Simulation summary

At the RPBE level, TiZrMn2O6 [R3] ((0001) biaxial strain, ε = +3.6%) (remark: not the ground state) shows a largest local magnetic moment (spin contribution) of 4.380 μ_B. At the GGA-PBE level, CdSb [Pbca] ((010) biaxial strain, ε = -2%) shows a mean in-plane stress (negative in compression) of -1.158 GPa. At the SevenNet-0 (machine-learned potential) level, Al4YN5 [R-3m] shows a K_0 of 226 GPa. According to rev-vdW-DF2, HgSeWO6 [P-42_1m] has a hole effective mass (harmonic mean over directions) of 1.689 m0. At the GGA-PBE level, Ge2Bi2Te5 [Cm] shows a mean atomic volume of 34 Å3/atom. According to GGA-PBEsol, In3CuAs2Se2 [P-4m2] (-1.5% uniaxial deformation along [110]) (remark: doubtful) has a uniaxial stress σ (positive in tension) of -0.519 GPa. At the GGA-PBE level, Ru2IrNi [P2/m] (at 20 GPa) shows a mean atomic volume of 13 Å3/atom. At the DFT-LDA level, Ni2Pt3MnPd2 [Cmmm] (remark: doubtful: it includes the strain energy of another functional's geometry) shows a formation energy from the elements of -0.1 eV atom⁻¹. At the CHGNet 0.3.0 (machine-learned potential) level, hexagonal close-packed Pd shows a lowest zone-centre optic mode frequency (negative when imaginary) of 69.30 cm-1. According to GFN1-xTB (tight binding), Ga2PAs [P-4m2] (on the lattice of In2PAs) has a K_0 of 28 GPa. At the GGA-PBEsol level, Zr3GeO8 [Amm2] shows an effective mass of electrons of 0.74 m0. According to r2SCAN+D3(BJ), NbNBr [Pmn2_1] has a mean atomic volume of 21 Å3/atom. According to HSE, TeMoO6 [P4/mmm] (at 4.5 GPa) has a computed bandgap energy of 1.9 eV. According to GGA-PBEsol, CsLaO2 [P63/mmc] (on the lattice of CsInO2) has an effective mass of electrons of 0.46 m0. According to GGA-PBE, CuNiTi2 [P2_1/m] (+1.5% uniaxial deformation along [001]) has a near-Fermi-level density of states (DOS, window half-width ≈ 0.2 eV) of 0.661 states/eV per atom. According to GGA-PBEsol, ZnNi3 [Pm-3m] (keeping the Ni3Si lattice) has a Debye temperature (elastic) of 461.2 K. At the r²SCAN level, LuLaO3 [P3m1] ((0001) biaxial strain, ε = +1%) shows a mean atomic volume of 15 Å3/atom. At the GW (G0W0 from PBEsol) level, SnSSe [C2/m] (+1% uniaxial deformation along [010]) shows a computed bandgap energy of 1.1 eV. In the lab, SnSSe (alloy, P-3m1) shows a band gap of 1.59 eV (nanostructure, diffuse reflectance). At the r²SCAN level, Co2Pd [P-3m1] (+1.5% uniaxial strain along [0001]) shows a magnetic moment per atom of 1.4 μB/atom. At the r²SCAN level, SbSn2 [P2] (remark: doubtful) shows a near-Fermi-level density of states (DOS, window half-width ≈ 0.4 eV) of 0.459 states/eV per atom. According to PET-OMAD-S+D3(BJ) (machine-learned potential), AlGa3P2As2 [Pm] ((001) biaxial strain, ε = -1.6%) has a strain energy per atom of 5.278 meV/atom and a mean in-plane stress (negative in compression) of -2.583 GPa. At the GGA-PBEsol level, AlInO3 [R3c] shows a lattice parameter a of 5.150 Å, a lattice parameter c of 13.34 Å, a mass density of 6.172 g/cc, an average nearest-neighbor distance of 1.935 Å, a minimum distance from In to its nearest neighbors of 2.105 Å and a longest In bond length in the first coordination shell of 2.285 Å. According to GGA-PBEsol, Al2Ga2N3As [Pm] (+1% uniaxial deformation along [100]) has a near-Fermi-level density of states (DOS, window half-width ≈ 0.2 eV) of 0.062 states/eV per atom, a strain energy per atom of 0.889 meV/atom and a uniaxial stress σ (positive in tension) of 2.171 GPa. According to GW (G0W0 from PBE), 1T-HfSe2 [P-3m1] (shear strain of +3% between the [11-20] and [0001] directions) has a computed min. direct gap of 2.060 eV. When unstrained HfSe2 (1T, P-3m1) is measured, the smallest direct gap is 2.02 eV (reflectivity). At the GGA-PBEsol level, AgLi3Cl4 [R-3m] shows a formation energy from the elements of -1.5 eV atom⁻¹. According to GGA-PBEsol, GeSi2O6 [C2] ((001) biaxial strain, ε = +2%) has a strain energy per atom of 1.725 meV/atom and a mean in-plane stress (negative in compression) of 1.378 GPa. At the PET-OMat-S (machine-learned potential) level, Co3Au3Sn2 [P-6m2] shows a formation energy from the elements of 0.2 eV atom⁻¹. According to GGA-PBEsol, zabuyelite (Li2CO3) has a mean atomic volume of 10 Å3/atom. When Li2CO3 (C2/c) is measured, the volume is 9.74 Å³/atom (diffraction). At the GGA-PBE level, Nb2WMo2 [I4/mmm] (-3% uniaxial strain along [100]) shows a mean atomic volume of 16 Å3/atom. According to PBE+D3, MgO (external pressure of 3 GPa) has a hole effective mass (harmonic mean over directions) of 0.886 m0. According to SevenNet-0 (machine-learned potential), LaFeGe [P-62m] has a Voigt–Reuss–Hill shear modulus of 15.65 GPa, a polycrystalline Young's modulus (Hill) of 42.96 GPa, an elastic constant C11 of 57.91 GPa, an elastic constant C12 of 44.78 GPa, an elastic constant C13 of 56.72 GPa and an elastic constant C33 of 119.8 GPa. At the SevenNet-l3i5 (machine-learned potential) level, SrHfO3 [Pm-3m] (at 20 GPa) shows a mean atomic volume of 13 Å3/atom.